Computed values

Sr2HfFeO6 [Fm-3m]; DFT (r2SCAN) (remark: without LO-TO splitting); top optical phonon: 841 cm⁻¹
trigonal Ba₃FeO₉Sn₂ [No. 164], -0.8% uniaxial strain along [11-20]; DFT (r2SCAN); mean transverse strain: 0.244 %
trigonal ordered Si₀.₅Ge₀.₁₂₅Sn₀.₃₇₅ [No. 156], +0.8% biaxial strain in the (0001) plane; PET-MAD-S 1.6 (machine-learned potential); energy relative to the unstrained cell: 1.375 meV/atom; mean in-plane stress, positive in tension: 1.044 GPa
Fe2Pt5Ni3 [C2/m]; MACE-MPA-0 (machine-learned potential); bulk modulus: 224 GPa
NaAgGa2Se4 [I-42m]; hybrid DFT (HSE06); density: 4.711 g/cm³; mean distance to the nearest neighbour: 2.509 Å; lattice constant a: 5.572 Å; lattice constant c: 13.31 Å; mean distance from the Se site to its 4 nearest neighbours: 2.585 Å
tetragonal InNiPd₂ [No. 123]; hybrid DFT (HSE06) (remark: without LO-TO splitting); top optical phonon: 205 cm⁻¹
rhombohedral CoF₆Sr [No. 166]; PET-OMat-S (machine-learned potential); lowest optical phonon at the zone centre (negative if imaginary): -62.23 cm⁻¹
tetragonal AgAl₄NiRu₂ [No. 99]; LAK; density of states within about 0.2 eV of the Fermi level: 0.416 states/eV per atom
orthorhombic MoSi₃V₄ [No. 65], at 2 GPa; DFT (r2SCAN); lattice constant a: 5.453 Å; lattice constant b: 11.08 Å; density: 6.091 g/cm³; mean distance to the nearest neighbour: 2.566 Å; mean distance from the V site to its 12 nearest neighbours: 2.655 Å
triclinic CH₈N₄O₄S [No. 2]; optB88-vdW; calculated smallest direct gap: 5.225 eV
tetragonal Cu₈Ge [No. 139]; PET-OMat-S (machine-learned potential) (remark: without LO-TO splitting); top optical phonon: 206 cm⁻¹
tetragonal CdCrRh₂ [No. 123]; PET-OMat-S (machine-learned potential); shear modulus (Hill average): 44.96 GPa; Young's modulus (Hill average): 118.8 GPa; elastic constant C11: 196.6 GPa; elastic constant C12: 25.06 GPa; elastic constant C13: 140.9 GPa; elastic constant C33: 208.2 GPa
triclinic C₁₀H₆Br₂N₂O₄ [No. 2]; r2SCAN+D3(BJ); volume: 12.2 Å³ per atom
rock-salt CZr; DFT (PBEsol) (remark: without LO-TO splitting); top optical phonon: 442 cm⁻¹ [measured: zone-centre TO phonon 13 THz, or 434 cm⁻¹ (zone-centre optical mode, TO and LO not distinguished)]
monoclinic AgCrP₂S₆ [No. 13]; r2SCAN+rVV10 (remark: not the ground state); lattice constant a: 6.762 Å; lattice constant b: 10.56 Å; lattice constant c: 5.914 Å; density: 3.388 g/cm³; mean distance to the nearest neighbour: 2.121 Å; β of the conventional cell: 106.0 ° [measured: a = 6.745, b = 10.632 Å (powder, X-ray diffraction, on the paper's own axes)]
tetragonal CaGa₂GePd [No. 107]; HISS; density of states within about 0.2 eV of the Fermi level: 0.185 states/eV per atom
cubic ClF₃Ti [No. 221]; DFT (LDA); volume: 11.9 Å³ per atom
monoclinic MoNi₄Ru₂Si₁₀W [No. 5]; hybrid DFT (HSE06) (remark: doubtful: it includes the strain energy of another functional's geometry); energy of formation: -0.29 eV per atom
hexagonal Co₃Nb₄ [No. 191]; DFT (PBEsol); elastic constant C33: 437.4 GPa; elastic constant C44: 81.32 GPa; Poisson's ratio (Hill average): 0.283; longitudinal speed of sound in a polycrystal: 6.422 km/s; transverse speed of sound in a polycrystal: 3.531 km/s; elastic Debye temperature: 484.7 K
tetragonal Al₃Co₃CuRu [No. 99]; r2SCAN+rVV10; net moment: 0.54 μB per atom
V2CSb [P63/mmc], on the lattice of Ti2CSb; r2SCAN+SOC; density of states within about 0.2 eV of the Fermi level: 0.856 states/eV per atom
rhombohedral CsF₆Os [No. 166], +1% uniaxial strain along [1-100]; hybrid DFT (HSE06); mean transverse strain: -0.242 %
trigonal Co₅Pt₂Rh [No. 156]; DFT (PBEsol); net moment: 1.22 μB per atom
CrVO4-type O₄PV, spins 90° spiral; DFT (LDA); density of states within about 0.4 eV of the Fermi level: 0.498 states/eV per atom; largest spin moment on one atom: 1.780 μB; energy relative to the parallel start: -10.09 meV per V atom [measured: O4PV (Cmcm): ordered moment 0.8 μB (for V, 2 K, neutron powder diffraction)]
cubic PbSnV₆ [No. 200]; DFT (r2SCAN) (remark: doubtful); Poisson's ratio (Hill average): 0.436
cubic BiCsNa₂ [No. 225]; PBEsol+D3; Poisson's ratio (Hill average): 0.249; longitudinal speed of sound in a polycrystal: 2.525 km/s; transverse speed of sound in a polycrystal: 1.461 km/s; elastic Debye temperature: 151.0 K
2H-WSe2 [P63/mmc], +1.12% shear strain between [1-100] and [11-20]; mTASK; calculated band gap: 1.53 eV [measured: WSe2 (P63/mmc): band gap 1.2 eV (n-type)]
TaSn3S8 [P-3m1]; MS2; calculated band gap: 0.00 eV
cubic Ni₃Si [No. 225]; PBEsol+DMFT; largest lasting moment of a d shell in the paramagnet: 0.100 μB; largest instantaneous moment of a d shell: 0.996 μB; mass enhancement of the quasiparticles: 1.412
tetragonal Fe₃Pd₅ [No. 123], -1.6% uniaxial strain along [100]; DFT (r2SCAN); density of states within about 0.2 eV of the Fermi level: 0.570 states/eV per atom; spin polarisation near the Fermi level: -55.13 %; largest spin moment on one atom: 3.242 μB
tetragonal AgGdMg₂ [No. 139], at 1.5 GPa; DFT (r2SCAN); volume: 21.3 Å³ per atom
orthorhombic Au₃Mo [No. 59]; DFT (PBEsol); density of states within about 0.2 eV of the Fermi level: 1.014 states/eV per atom; spin polarisation near the Fermi level: 48.82 %; largest spin moment on one atom: 0.685 μB